DFT results

- Ti₅Al₂C₃ MAX phase: DFT-PBE (remark: doubtful: it includes the strain energy of another functional's geometry) ΔH_f -0.79 eV/atom
- CuAl in Pm3̄m, #221: LAK average DOS within approximately ±0.2 eV of the Fermi level 0.311 states/eV per atom, Fermi velocity averaged over the Fermi surface 8.167 10⁵ m/s, unscreened plasma energy averaged over polarisation directions 7.079 eV, direction-averaged resistivity scaling figure of merit (ρ_0λ) 10.19 10⁻¹⁶ Ω m²
- GeSiO4 in P2: DFT-PBE (remark: doubtful: it includes the strain energy of another functional's geometry) ΔH_f -1.99 eV/atom
- C54-TiSi₂, +0.75% biaxial strain in the (001) plane: DFT-PBE average DOS within approximately ±0.2 eV of the Fermi level 0.373 states/eV per atom, ΔE vs. the undeformed cell 1.442 meV atom⁻¹, mean in-plane stress σ_∥ (positive = tensile) 2.261 GPa
- RuAl in P6̄m2, #187, on the lattice of RuIr: DFT-PBEsol (remark: without LO-TO splitting) highest phonon wavenumber at q = 0 (without LO–TO splitting) 313 1/cm
- SiO₂ in P6₃22, #182, at 6 GPa: PBEsol+D3(BJ) lowest ω_opt(Γ) (< 0 if imaginary) -110.4 1/cm
- HfSSe in P3m1, #156, +2% uniaxial strain along [11-20], other dimensions held: PBE+D3(BJ) mean NN distance 2.583 angstrom, minimum distance from Hf to its nearest neighbors 2.540 angstrom, longest Hf–X distance (X = first-shell neighbor) 2.685 angstrom
- NaBr in Pm3̄m, #221: DFT-PBE ΔH_f -1.51 eV/atom [measured: NaBr (Fm-3m): formation enthalpy = -361 kJ/mol (compiled standard enthalpy)]